crystal & symmetry & case & functional & remark & result & lab value \\
\hline
CoNiAl2 & P4/mmm & under biaxial strain of +1.2% in the (100) plane & DFT (PBE) & - & density of states within about 0.2 eV of the Fermi energy 0.547 states/eV per atom; average Fermi velocity 3.911 10⁵ m/s & - \\
CuSn3 & Pm-3m & - & WC & - & calculated E_gap 0.00 eV & - \\
BiSb3Se3Te3 & R3m & at 3 GPa & DFT (LDA) & - & mean atomic volume 27.3 Å³/atom & - \\
Bi2InGaO6 & P-6m2 & on the lattice of Lu2InGaO6 & DFT (PBE) & - & effective mass of electrons 0.38 m0 & - \\
Pb3W2O9 & R-3c & - & MACE-MPA-0 (machine-learned potential) & - & lowest optical phonon frequency at Γ (imaginary shown as negative) -70.91 cm⁻¹ & - \\
MoReTe4 & P-6m2 & at 6 GPa & rVV10 & doubtful: the k-mesh, or the interpolation on it, may be too coarse & electronic DOS g(EF) 0.661 states/eV per atom & - \\
Mg2SnGeO6 & R3 & -1.6% uniaxial strain along [1-100] & DFT (PBEsol) & - & average transverse strain 0.471 % & - \\
SrAl2TiO6 & R32 & - & SevenNet-l3i5 (machine-learned potential) & - & mean atomic volume 10.3 Å³/atom & - \\
zinc-blende SiGe & F-43m & - & HSEsol & - & calculated E_gap 1.06 eV & Si0.5Ge0.5 (alloy, amorphous): optical gap = 1.45 eV (film, hydrogenated a-Si,Ge:H, about 50 at.% Ge, glow discharge, Tauc plot) \\
WMo2ReSe8 & Pmm2 & under biaxial strain of +1% in the (010) plane & PBE+D3(BJ) & - & mean atomic volume 19.9 Å³/atom & - \\
RbMgScN2 & P-4m2 & - & DFT (PBE) & - & lowest optical phonon frequency at Γ (imaginary shown as negative) 42.00 cm⁻¹; direction-averaged optical dielectric constant 4.765; zero-frequency electronic refractive index (directional average) 2.183; ne − no -0.351 & - \\
WP2 & C2/m & -0.5% biaxial strain in the (001) plane & PET-OMat-S (machine-learned potential) & - & mean atomic volume 14.8 Å³/atom & unstrained WP2 (C2/m): volume = 14.60 Å³/atom (diffraction) \\
CaRuO3 & I4/mcm & on the lattice of SrRuO3 & DFT (PBEsol) & - & mean distance to the closest neighbouring atom 2.082 Å; average Ca-site bond length (12 nearest neighbors) 2.778 Å & - \\
Ni3Fe & C2/m & under biaxial strain of +1% in the (001) plane, other dimensions fixed & DFT (PBE) & - & calculated E_gap 0.00 eV & - \\
Pb2SnSeTe2 & Cm & under biaxial strain of -2.25% in the (100) plane, other dimensions fixed & DFT (r2SCAN) & - & mean distance to the closest neighbouring atom 3.078 Å; shortest Se nearest-neighbour distance 2.997 Å; maximum first-shell bond length around selenium 3.178 Å & - \\
PtAgCuTa & Pmmm & - & DFT (PBE) & - & calculated E_gap 0.00 eV & - \\
BaMnS3 & P63/mmc & alternating spin-up and spin-down (0001) planes & hybrid DFT (HSE06) & - & calculated Eg (direct) 1.007 eV; largest local magnetic moment (spin contribution) 3.333 Bohr magnetons & - \\
Mn2AsPS6 & - & 2D slab & r2SCAN+rVV10 & - & largest local magnetic moment (spin contribution) 2.103 Bohr magnetons & - \\
Ti3Ge2Si & P63/mmc & - & PET-MAD-S 1.6 (machine-learned potential) & - & ΔHf -0.50 eV atom⁻¹ & - \\
BaCaTi2O6 & Pmm2 & - & DFT (PBE) & - & calculated E_gap 2.02 eV & - \\
As2Sn2O7 & Fd-3m & - & DFT (r2SCAN) & - & ΔHf -1.15 eV atom⁻¹ & - \\
dimolybdenum carbide & P-31m & - & DFT (PBE) & - & density of states within about 0.2 eV of the Fermi energy 0.680 states/eV per atom & - \\
HgZnS2 & P63mc & at 1.5 GPa & PBE+U & - & effective mass of electrons 0.09 m0 & - \\
Cd3CS & Pmmm & - & DFT (PBE) & - & density of states within about 0.2 eV of the Fermi energy 0.058 states/eV per atom & - \\